Calculated properties

We ran PBE0@PBE on a magnesium-on-zinc substitution (next to 3 S and 1 Se) in SSeZn2 in No. 160 (1 in 14) and found that its calculated largest energy gap near the Fermi level is 3.414 eV and its calculated HOMO-LUMO energy gap ΔE_HL is 3.414 eV.
We ran DFT (PBEsol) on the neutral aluminum vacancy in ruthenium aluminide in No. 166 (under -1.5% of biaxial strain in the (111) plane, 32-atom cell) and found that its DOS near E_F (about ±0.4 eV) is 0.815 states/eV per atom.
When a neutral Ge vacancy in rutile GeO2 in P42/mnm (under -2% of biaxial strain in the (001) plane, 24-atom cell) is calculated with rSCAN, the calculated largest energy gap near the Fermi level is 2.271 eV and the calculated HOMO-LUMO energy gap ΔE_HL is 0.000 eV. Experimentally, undoped GeO2 (rutile, P42/mnm) has a band gap of 4.68 eV.
We ran r2SCAN meta-GGA on AgTeTl in No. 62 and found that its a is 8.795 Å, its b-axis lattice constant is 4.914 Å and its cell length c is 7.914 Å. Experimentally, AgTeTl (Pnma) has a = 8.775, b = 4.867, c = 7.763 Å (diffraction, on the paper's own axes).
We ran HSE06 hybrid DFT on the (001) surface of SnGeSi in C2/m (10.6 Å film, hydrogen-capped) and found that its VBM depth below vacuum is 5.03 eV.
When Ti substituting for Sc in L12 ScAl3 in Pm-3m (6.25% Ti) is calculated with DFT (PBEsol), the DOS near E_F (about ±0.4 eV) is 0.332 states/eV per atom.
When the (11-20) facet of Mg4S3Te in No. 156 (6.2 Å film) is calculated with DFT (PBEsol), the average nearest-neighbor distance is 2.432 Å, the slab thickness d between the centres of the outermost atoms is 5.087 Å and the separation of the closest pair of atoms is 2.357 Å.
When the (100) facet of Ni4Pd in No. 12 (7.2 Å film) is calculated with EAM (force field), the γ_surf is 1.81 J/m^2.
When the (100) facet of BiClO2Sr in No. 63 (11.4 Å film) is calculated with r2SCAN meta-GGA, the average nearest-neighbor distance is 2.366 Å, the slab thickness d between the centres of the outermost atoms is 12.53 Å and the separation of the closest pair of atoms is 2.059 Å.
We ran r²SCAN+D3(BJ) on S2Se2SnTi in No. 8 and found that its calculated E_gap is 0.00 eV.
When the (11-20) facet of BaPtSb in No. 187 (9.2 Å film) is calculated with DFT (PBE), the calculated E_gap is 0.00 eV. In experiments on bulk BaPtSb (P-6m2), the band gap is 0 eV (a metal, no gap).
When the neutral oxygen vacancy (next to 5 Mg and 1 Zn) in Mg3O5Zn2 in No. 12 (30-atom cell) is calculated with DFT-LDA, the mean outward relaxation of the nearest neighbours around the defect is -0.022 Å and the largest displacement of a host atom is 0.472 Å.